First-principles data

With PBE+U, we obtain for La₄CuFeO₈ (Cmmm, No. 65) a largest spin moment on one atom of 4.140 μB.
With DFT (PBE), we obtain for InAuSb₂ (P4̄m2, No. 115) an elastic Debye temperature of 102.7 K.
Calculations on InGa₃Al₂N₆ (Cm, No. 8) with r2SCAN meta-GGA (remark: doubtful: it includes the strain energy of another functional's geometry) yield an energy of formation of -0.84 eV per atom.
Calculations on BiAsTe₂ (P3m1, No. 156) with PBE+D3(BJ) yield a bulk modulus of 47 GPa.
Measurements on Zr (P63/mmc) find a = 3.232, c = 5.147 Å (alpha, close-packed hexagonal) and a density of 6.52 g/cm³ (hexagonal, single crystal, 298 K). With DFT (PBE), we obtain for alpha-Zr a lattice constant a of 3.232 Å, a lattice constant c of 5.170 Å, a density of 6.476 g/cm³ and a mean distance to the nearest neighbour of 3.188 Å.
With DFT (PBE), we obtain for a two-dimensional structure of VHfS₂Se₂ (+1.5% biaxial strain in its plane) a mean distance to the nearest neighbour of 2.493 Å, a height between the outermost atoms of 3.272 Å and a shortest distance from V to its first shell of neighbours of 2.423 Å.
With DFT (PBE), we obtain for CaCl₂ (Fm3̄m, No. 225) (remark: without LO-TO splitting) a top optical phonon of 187 cm⁻¹.
With HSE06 hybrid DFT, we obtain for Pb2SbCl (P3m1) a theoretical smallest direct gap of 0.879 eV.
Calculations on Al₂PSb (P3m1, No. 156) with GW (G₀W₀@PBE) yield a theoretical smallest direct gap of 1.064 eV.
When NaScO2 (R-3m) at ambient pressure is measured, the volume is 11.77 Å³/atom (diffraction). With DFT (PBEsol), we obtain for NaScO₂ (I4₁/amd, No. 141) (at 6 GPa) a volume of 10.7 Å³ per atom.
With GFN1-xTB (tight binding), we obtain for GeSi9 (R3m) a hole mass (harmonic mean over directions) of 0.288 m_e.
With DFT (PBEsol), we obtain for GeSiO₄ (Cmmm, No. 65) a lattice constant a of 6.062 Å, a lattice constant b of 6.129 Å, a lattice constant c of 2.785 Å, a density of 5.286 g/cm³ and a mean distance to the nearest neighbour of 1.809 Å.
With optB86b-vdW, we obtain for Ti₃Mo₃C₂N₄ (P3m1, No. 156) a volume of 10.0 Å³ per atom.
With MACE-MPA-0 (machine-learned potential), we obtain for ZrTiCN (P4/mmm, No. 123) an energy of formation of -1.31 eV per atom.
With DFT (PBE), we obtain for a sheet of WMoS4 (-0.75% biaxial strain in its plane) an ionization potential of 5.81 eV.
When CsCdBr3 (P63/mmc) is measured, the optical gap is 4.1 eV (experimental value quoted from earlier work). With DFT-LDA, we obtain for hexagonal CsCdBr₃ a theoretical band gap of 2.66 eV.
Calculations on Sn₆C₅ (C2/m, No. 12) with MS2 (remark: doubtful: it includes the strain energy of another functional's geometry) yield an energy of formation of 1.12 eV per atom.
With DFT (PBEsol), we obtain for CdAl (Pm3̄m, No. 221) a density of 5.839 g/cm³, a mean distance to the nearest neighbour of 2.953 Å, a lattice constant a of 3.410 Å and a shortest distance from Cd to another atom of 2.953 Å.
In the lab, BaCoO3 (P63/mmc) shows an ordered moment of 0.53 μB (hexagonal, chains of face-sharing CoO6 octahedra, for Co, neutron powder diffraction). Calculations on 2H-BaCoO3 (P63/mmc) with r2SCAN meta-GGA yield a density of states within about 0.2 eV of the Fermi level of 0.435 states/eV per atom, a spin polarisation near the Fermi level of -100 % and a largest spin moment on one atom of 0.819 μB.
Calculations on Zr₁₀Sn₇ (P3̄1m, No. 162) with SCAN yield a theoretical band gap of 0.00 eV.
With PET-OMat-S (machine-learned potential), we obtain for Au₂Ge₂Te₅ (P3̄m1, No. 164) an energy of formation of -0.07 eV per atom.
With PET-MAD-S 1.6 (machine-learned potential), we obtain for GeSi₂ (Cm, No. 8) (-2% uniaxial strain along [100]) a volume of 20.8 Å³ per atom.
Calculations on NaSnN (P6₃mc, No. 186) with RPBE yield a theoretical smallest direct gap of 0.974 eV.
Calculations on Ca₃TiCAs₂ (P6̄m2, No. 187) with SevenNet-l3i5 (machine-learned potential) (remark: doubtful: it relaxed to a cell whose proportions differ from the given one's by over 8%) yield a shear modulus (Hill average) of 13.77 GPa, a Young's modulus (Hill average) of 38.57 GPa, an elastic constant C11 of 76.04 GPa, an elastic constant C12 of 67.88 GPa, an elastic constant C13 of 45.20 GPa and an elastic constant C33 of 115.2 GPa.